Computed values

HISS gives a (010) slab of ScAgSnS₃ (Cmcm) (6.8 Å film) a calculated Eg (direct) of 2.851 eV.
HSE06 hybrid DFT gives a (001) slab of β-PbO₂ (P4₂/mnm) (8.5 Å film) a calculated Eg (direct) of 1.014 eV.
HISS+SOC predicts that Ca₂CdAsBi (Cmc2₁) has a calculated Eg (direct) of 0.754 eV.
When bulk ScBr3 (R-3) is measured, the optical gap is 3.5 eV (p to d band edge, approximate, optical absorption). r2SCAN+D3(BJ) gives a 2D sheet of ScBr₃ (R3̄) (2 layers) a calculated Eg (direct) of 3.507 eV.
GW (G₀W₀@r2SCAN) gives a (110) slab of BeSnSb₂ (I4̄2d) (14.9 Å film) a calculated Eg (direct) of 0.943 eV.
r2SCAN meta-GGA gives the (001) surface of In2SnBr2I2 (C2/m) (15.0 Å film) a calculated Eg (direct) of 1.720 eV.
PBEsol+D3(BJ) predicts that the (11-20) surface of Zn4SSe3 (P3m1) (3.9 Å film) has a calculated Eg (direct) of 3.282 eV.
In the lab, PbI2 (P-3m1) shows a band gap of 2.32 eV (298 K, direct). DFT-LDA gives PbI₂ (P3m1) a calculated Eg (direct) of 2.041 eV.
HSE06 hybrid DFT gives a (112̄0) slab of CuSiAsS (R3m) (7.5 Å film) a calculated Eg (direct) of 1.528 eV.
HISS predicts that a 2D sheet of In₂Ga₂Se₅Te (Cm) (2 layers) has a calculated Eg (direct) of 0.468 eV.
HISS+SOC gives TaN (I4₁md) a calculated Eg (direct) of 1.186 eV.
Measurements on bulk ScCuO2 (3-layer polytype, R-3m) find an optical gap of 3.88 eV (powder, UV-vis absorption spectra). vdW-DF3-opt2 gives a (112̄0) slab of 3R-ScCuO₂ (6.4 Å film) a calculated Eg (direct) of 2.410 eV.
HSE06 hybrid DFT predicts that La₂TaN₃O (Immm) has a calculated Eg (direct) of 1.263 eV and an orientationally averaged effective hole mass (harmonic average) of 0.380 mₑ.
HSE06 hybrid DFT predicts that a (010) film of Li2TlCl3 (about 8 Å thick (on the ordered crystal's own axes)) has a calculated Eg (direct) of 4.378 eV.
GGA-PBEsol gives the (010) surface of TlInF3 (C2/m) (6.5 Å film) a calculated Eg (direct) of 1.735 eV.
r2SCAN meta-GGA gives a (100) slab of AgIBr₂ (C2/m) (14.7 Å film) a calculated Eg (direct) of 0.764 eV.